First-principles data

formula & symmetry & case & method & remark & result & expt. \\
\hline
titanium manganese telluride TiMnTe$_4$ & #12 & biaxial ε$_∥$ = +0.8%, (100) plane & r2SCAN+rVV10 & - & lattice constant a 14.31 Å; lattice constant b 3.884 Å; lattice constant c 6.662 Å; density 6.199 g/cm³; mean distance to the nearest neighbour 2.740 Å; shortest distance from Mn to its first shell of neighbours 2.729 Å & - \\
Hf$_3$Se$_4$Te$_2$ & #12 & under 2 GPa pressure & r2SCAN+D3(BJ) & - & lattice constant a 14.21 Å; lattice constant b 3.780 Å; lattice constant c 8.935 Å; density 7.945 g/cm³; mean distance to the nearest neighbour 2.693 Å; shortest distance from Te to its first shell of neighbours 2.849 Å & - \\
yttrium scandium oxide Y$_2$Sc$_2$O & #123 & under 8 GPa pressure & r2SCAN & - & lattice constant a 4.864 Å; lattice constant c 4.199 Å; density 4.742 g/cm³; mean distance to the nearest neighbour 2.455 Å; shortest distance from O to its first shell of neighbours 2.100 Å; longest distance from O to its first shell of neighbours 2.100 Å & - \\
La2PdPtGe2N2 & P-4m2 & +1.6% uniaxial strain along [110] & r2SCAN & - & lattice constant a 4.028 Å; lattice constant c 8.740 Å; density 8.812 g/cm³; mean distance to the nearest neighbour 2.150 Å; shortest distance from Ge to its first shell of neighbours 1.885 Å; longest distance from Ge to its first shell of neighbours 1.885 Å & - \\
Cr-Mn-Ni compound CrMn$_3$Ni$_2$ & #38 & biaxial ε$_∥$ = +2.4%, (001) plane & r2SCAN & - & lattice constant a 4.124 Å; lattice constant b 2.474 Å; lattice constant c 12.71 Å; density 8.559 g/cm³; mean distance to the nearest neighbour 2.432 Å; shortest distance from Mn to its first shell of neighbours 2.402 Å & - \\
GaB2As3 & P63mc & - & r2SCAN & - & lattice constant a 3.564 Å; lattice constant c 18.01 Å; density 5.298 g/cm³; mean distance to the nearest neighbour 2.139 Å; shortest distance from As to its first shell of neighbours 2.078 Å; longest distance from As to its first shell of neighbours 2.429 Å & - \\
cobalt copper indium antimonide CoCuInSb & #10 & [010] axis strained uniaxially by -0.8% & r2SCAN & - & lattice constant a 5.043 Å; lattice constant b 3.935 Å; lattice constant c 7.069 Å; density 8.507 g/cm³; mean distance to the nearest neighbour 2.553 Å; shortest distance from Cu to its first shell of neighbours 2.521 Å & - \\
HfRh5 & Cmmm & - & r2SCAN & - & lattice constant a 3.865 Å; lattice constant b 11.74 Å; lattice constant c 3.869 Å; density 13.11 g/cm³; mean distance to the nearest neighbour 2.706 Å; shortest distance from Hf to its first shell of neighbours 2.735 Å & - \\
Ir3Fe & Cmcm & - & PBEsol & - & lattice constant a 5.379 Å; lattice constant b 9.297 Å; lattice constant c 4.273 Å; density 19.66 g/cm³; mean distance to the nearest neighbour 2.623 Å; shortest distance from Ir to its first shell of neighbours 2.623 Å & Ir3Fe (chengdeite, Pm-3m): density = 19.3 g/cm³ (X-ray density) \\
thulium copper germanide TmCuGe & #186 & [11$\bar{2}$0] axis strained uniaxially by -1.2% & PBEsol & - & lattice constant a 4.177 Å; lattice constant c 7.302 Å; density 9.248 g/cm³; mean distance to the nearest neighbour 2.587 Å; shortest distance from Cu to its first shell of neighbours 2.406 Å; longest distance from Cu to its first shell of neighbours 2.418 Å & - \\
elemental nitrogen (N) & #194 & - & HSE06+D3 & - & lattice constant a 3.668 Å; density 1.075 g/cm³; mean distance to the nearest neighbour 1.102 Å; shortest distance from N to its first shell of neighbours 1.102 Å; longest distance from N to its first shell of neighbours 1.102 Å & a = 4.039, c = 6.67 Å (hcp (A3)), density = 0.995 g/cm³ (β, hcp, 39 K, X-ray diffraction) \\
copper(I) gallium oxide (CuGaO$_2$) & #33 & - & HSE06 & - & lattice constant a 5.425 Å; lattice constant b 6.578 Å; lattice constant c 5.370 Å; density 5.729 g/cm³; mean distance to the nearest neighbour 1.892 Å; shortest distance from Cu to its first shell of neighbours 2.029 Å & a = 5.46, b = 6.61, c = 5.274 Å (293 K, synchrotron powder X-ray diffraction, on the paper's own axes); CuGaO2 (R-3m): density = 6.034 g/cm³ (X-ray) \\
β-PbO & Pbcm & at 4 GPa & r2SCAN+rVV10 & - & lattice constant a 5.639 Å; lattice constant b 5.254 Å; lattice constant c 4.694 Å; density 10.66 g/cm³; mean distance to the nearest neighbour 2.227 Å; shortest distance from Pb to its first shell of neighbours 2.227 Å & PbO (Pbcm): a = 5.891, b = 5.489, c = 4.775 Å (diffraction, on the paper's own axes); PbO (β, orthorhombic (massicot), Pbcm) at ambient pressure: density = 9.6 g/cm³ \\
SnC2N2Se2 & P-1 & at 1 GPa & r2SCAN+rVV10 & - & lattice constant a 4.845 Å; lattice constant b 5.785 Å; lattice constant c 10.20 Å; density 3.922 g/cm³; mean distance to the nearest neighbour 1.494 Å; shortest distance from Sn to its first shell of neighbours 2.204 Å & - \\
La$_4$OsRhFe$_2$Si$_8$ & #8 & biaxial ε$_∥$ = +0.5%, (001) plane & r2SCAN & - & lattice constant a 8.507 Å; lattice constant b 8.227 Å; lattice constant c 8.816 Å; density 6.573 g/cm³; mean distance to the nearest neighbour 2.560 Å; shortest distance from Rh to its first shell of neighbours 2.332 Å & - \\
uranium platinum boride UPt$_4$B & #191 & biaxial ε$_∥$ = +0.5%, (11$\bar{2}$0) plane & PBEsol & - & lattice constant a 5.365 Å; lattice constant c 7.695 Å; density 17.91 g/cm³; mean distance to the nearest neighbour 2.436 Å; shortest distance from Pt to its first shell of neighbours 2.194 Å; longest distance from Pt to its first shell of neighbours 3.109 Å & - \\
manganese copper germanide Mn$_2$Cu$_3$Ge & #194 & - & r2SCAN & not the ground state & lattice constant a 4.915 Å; lattice constant c 7.757 Å; density 7.634 g/cm³; mean distance to the nearest neighbour 2.520 Å & - \\
indium copper aluminum oxide InCuAl$_2$O$_4$ & #187 & [11$\bar{2}$0] axis strained uniaxially by -1.5% & PBEsol & - & lattice constant a 2.878 Å; lattice constant c 12.09 Å; density 5.726 g/cm³; mean distance to the nearest neighbour 1.932 Å; shortest distance from Al to its first shell of neighbours 1.907 Å; longest distance from Al to its first shell of neighbours 1.933 Å & - \\
C$_6$Cl$_4$O$_2$ & #14 & biaxial ε$_∥$ = +1.5%, (001) plane & HSE06+D3 & - & lattice constant a 8.828 Å; lattice constant b 5.926 Å; lattice constant c 8.628 Å; density 1.886 g/cm³; mean distance to the nearest neighbour 1.413 Å; shortest distance from Cl to its first shell of neighbours 1.684 Å & C6Cl4O2 (P21/c): a = 8.575, b = 5.69, c = 8.7 Å (single crystal, 100 K, single-crystal X-ray diffraction, on the paper's own axes) \\
silver metasilicate (Ag$_2$SiO$_3$) & #19 & [010] axis strained uniaxially by +1.6% & r2SCAN & - & lattice constant a 4.534 Å; lattice constant b 7.093 Å; lattice constant c 10.04 Å; density 5.999 g/cm³; mean distance to the nearest neighbour 1.821 Å; shortest distance from Ag to its first shell of neighbours 2.144 Å & Ag2SiO3 (P212121): a = 4.527, b = 7.108, c = 9.959 Å (diffraction, on the paper's own axes); unstrained Ag2SiO3 (orthorhombic, P212121): density = 6070 kg/m³ \\
β-indium(II) selenide & #194 & under 1 GPa pressure & HSE06+D3 & - & lattice constant a 3.995 Å; lattice constant c 16.75 Å; density 5.559 g/cm³; mean distance to the nearest neighbour 2.627 Å; shortest distance from Se to its first shell of neighbours 2.627 Å; longest distance from Se to its first shell of neighbours 2.627 Å & InSe (P63/mmc) at ambient pressure: a = 4, c = 16.62 Å (powder, X-ray diffraction); InSe (hexagonal, P63/mmc) at ambient pressure: density = 5.55 g/cm³ \\
Ga$_2$S$_2$Te & #166 & biaxial ε$_∥$ = -2%, (0001) plane & r2SCAN+D3(BJ) & - & lattice constant a 3.570 Å; lattice constant c 28.34 Å; density 5.273 g/cm³; mean distance to the nearest neighbour 2.461 Å; shortest distance from Ga to its first shell of neighbours 2.342 Å; longest distance from Ga to its first shell of neighbours 2.342 Å & - \\
Ga-Sn compound Ga$_5$Sn$_3$ & #123 & - & r2SCAN & doubtful: the k-mesh, or the interpolation on it, may be too coarse & lattice constant a 3.299 Å; lattice constant c 15.79 Å & - \\
hafnium carbide Hf$_6$C & #162 & - & r2SCAN & - & lattice constant a 5.596 Å; lattice constant c 5.202 Å; density 12.74 g/cm³; mean distance to the nearest neighbour 2.258 Å & - \\